Pb3ZrNb2O9 in P4/mmm (+1% biaxial strain in the (001) plane) was studied in PBEsol, where its volume equals 13.7 Å³/atom. Within r2SCAN, Cu₅NiSn₂ in Pmm2, no. 25 is found to have a volume of 13.8 Å³/atom. Within PBE, ZnIn2S4 in I-4 is found to have a volume of 25.0 Å³/atom. Experimentally, ZnIn2S4 (R3m) has a volume of 22.90 Å³/atom (diffraction). Within PET-OMAD-S (machine-learned potential), Ga₃InP₄ in R3m, no. 160 (under biaxial strain of -1.5% in the (0001) plane) is found to have a volume of 20.9 Å³/atom. Within PBE+U, Mn₂O₅Si in Cmc2₁, no. 36 is found to have a volume of 10.8 Å³/atom. HfO₄W in P4/mmm, no. 123 was studied in SevenNet-l3i5 (machine-learned potential), where its volume equals 11.0 Å³/atom. SnSiO4 in P21/c (at 2 GPa) was studied in rigid-ion Morse (force field), where its volume equals 10.0 Å³/atom. AlAs₂B₃N₂ in Pmm2, no. 25 was studied in rVV10, where its volume equals 14.1 Å³/atom. GeSi in R-3m, no. 166 was studied in PET-OMat-S (machine-learned potential), where its volume equals 22.0 Å³/atom. Ga₅InN₈Sc₂ in P-42m, no. 111 (-2% [001] uniaxial strain) was studied in PET-OMAD-S (machine-learned potential), where its volume equals 12.5 Å³/atom. Within PBEsol, HfO₈Ti₃ in Cm, no. 8 is found to have a volume of 12.5 Å³/atom. AlIn3NSb3 in R3m was studied in PBEsol, where its volume equals 27.0 Å³/atom. Within PBE, Ta6Ni16Si7 in Fm-3m is found to have a volume of 12.2 Å³/atom. Within r²SCAN+D3(BJ), CaHBr in P4/nmm (+2% biaxial strain in the (001) plane) is found to have a volume of 19.2 Å³/atom. Experimentally, unstrained CaHBr (P4/nmm) has a volume of 19.62 Å³/atom (diffraction). GeSi₂Sn in Pmm2, no. 25 was studied in r2SCAN, where its volume equals 24.1 Å³/atom. Al₄As₃P in Pmm2, no. 25 was studied in GFN1-xTB (tight binding), where its volume equals 21.5 Å³/atom. GaInN₂ in P3m1, no. 156 was studied in PBEsol, where its volume equals 13.4 Å³/atom. Within TPSS, SSeSn₂ in R-3m, no. 166 (under biaxial strain of -1% in the (10-10) plane) is found to have a volume of 25.7 Å³/atom. L12 Pt₃Sn was studied in r2SCAN, where its volume equals 16.4 Å³/atom. Experiment gives it a volume of 16.00 Å³/atom (diffraction). Within MACE-MPA-0 (machine-learned potential), BaCl2 in Pnma (-2.25% biaxial strain in the (100) plane) is found to have a volume of 30.1 Å³/atom. In experiments on unstrained BaCl2 (Pnma), the volume is 29.24 Å³/atom (diffraction). HfMoSe3Te in P3m1 was studied in optB88-vdW, where its volume equals 24.6 Å³/atom. Within PET-MAD-S 1.6 (machine-learned potential), Br₃ClCs₄ in Cmmm, no. 65 (under biaxial strain of -1.5% in the (001) plane) is found to have a volume of 38.2 Å³/atom. Within PBE, Cd₄O₈SiSn in F-43m, no. 216 is found to have a volume of 13.4 Å³/atom. Within PBEsol, Ag₂PtZn in P4/mmm, no. 123 is found to have a volume of 15.5 Å³/atom. Within rSCAN, cotunnite hafnium oxide (under 4.5 GPa) is found to have a volume of 9.6 Å³/atom. In the lab, HfO2 (P21/c) at ambient pressure shows a volume of 11.53 Å³/atom (diffraction). Within MACE-MPA-0 (machine-learned potential), CdCoO₂ in R-3m, no. 166 (under biaxial strain of -2.4% in the (11-20) plane) is found to have a volume of 11.5 Å³/atom. Within r2SCAN, rock-salt barium sulfide (under 1.5 GPa) is found to have a volume of 32.1 Å³/atom. In the lab, BaS (Fm-3m) at ambient pressure shows a volume of 32.58 Å³/atom (diffraction). HfSi₃Ti₂ in Cmmm, no. 65 was studied in PBEsol, where its volume equals 15.1 Å³/atom. NbReS₂Se₂ in R3m, no. 160 (under biaxial strain of +2% in the (0001) plane) was studied in PBE+D3(BJ), where its volume equals 19.2 Å³/atom. Ag₂Al₂S₃Se in C2, no. 5 (under biaxial strain of -3% in the (001) plane) was studied in PBEsol, where its volume equals 20.9 Å³/atom. Within LDA, AlGaN₂ in P3m1, no. 156 is found to have a volume of 10.7 Å³/atom. Within PBE, lithium tantalate in Pm-3m, no. 221 is found to have a volume of 12.3 Å³/atom. Experiment gives LiTaO3 (R3c) a volume of 10.56 Å³/atom (diffraction).